Simulation summary

According to r²SCAN+U+rVV10, MoC3OS2Cl7 in Pc has an atomic volume of 22 Å^3/atom. In experiments on it, the volume is 23.39 Å³/atom (diffraction).
At the r2SCAN level, MgCu2Al5 in Immm shows a ΔEf of -0.1 eV/atom.
At the r2SCAN level, Ca2In5Sn in Pbam shows a number of electrons in occupied 5s states per In atom of 1.3, an occupied In 5s band center relative to the Fermi level of -5.07 eV, a number of electrons in occupied 5p states per In atom of 2.1, an occupied In 5p band center relative to the Fermi level of -2.86 eV, a number of electrons in occupied 5s states per Sn atom of 1.6 and an occupied Sn 5s band center relative to the Fermi level of -6.92 eV.
According to r2SCAN, Zr4CoAl in I422 has a total magnetic moment per atom of 0.1 μ_B/atom.
According to r2SCAN, Pu5Ir3 in I4/mcm has a shortest Pu–Ir distance of 2.83 Å.
According to r2SCAN, Ca2GaNbO6 in P21/c has an average Bader volume of Ca of 11.4 Å3, an average Bader volume of Ga of 6.8 Å3, an average Bader volume of Nb of 8.7 Å3 and an average Bader volume of O of 12.7 Å3.
According to r2SCAN, Ti8Sb in I4/mmm has a C11 of 192 GPa, a C12 of 50.9 GPa, a C13 of 107 GPa, a C33 of 140 GPa, a C44 of 101 GPa and a C66 of 15.7 GPa.
At the r2SCAN level, Mg8PdBi2 in C2/m shows a number of electrons in occupied 4d states per Pd atom of 9.7, an occupied Pd 4d band center relative to the Fermi level of -3.37 eV, a number of electrons in occupied 6s states per Bi atom of 1.9, an occupied Bi 6s band center relative to the Fermi level of -11.23 eV, a number of electrons in occupied 6p states per Bi atom of 4.8 and an occupied Bi 6p band center relative to the Fermi level of -2.71 eV.
According to r2SCAN, Ti5Co6Cu in Immm has a shortest Ti–Co distance of 2.49 Å and a shortest Co–Cu distance of 2.60 Å.
At the r2SCAN level, Ca2FeIr3Ge4 in P-4m2 shows a number of electrons in occupied 3d states per Fe atom of 6.7, an occupied Fe 3d band center relative to the Fermi level of -2.75 eV, a number of electrons in occupied 5d states per Ir atom of 8.2, an occupied Ir 5d band center relative to the Fermi level of -3.08 eV, a number of electrons in occupied 4s states per Ge atom of 1.5 and an occupied Ge 4s band center relative to the Fermi level of -9.41 eV.
According to r²SCAN+rVV10, cubic antiperovskite La3AlN has an EFG Vzz (La) of -26.8 ×10²¹ V/m², an asymmetry parameter η of the La EFG tensor of 0.00, an absolute value of the nuclear quadrupole coupling constant of lanthanum of 133 MHz, a highest NQR transition frequency for La of 28.6 MHz, an EFG Vzz (Al) of 0.00 ×10²¹ V/m² and an EFG Vzz (N) of 0.00 ×10²¹ V/m².
At the r2SCAN level, Sc5CoZn4 in P4/mmm shows a shortest Sc–Co distance of 2.77 Å and a shortest Sc–Zn distance of 2.87 Å.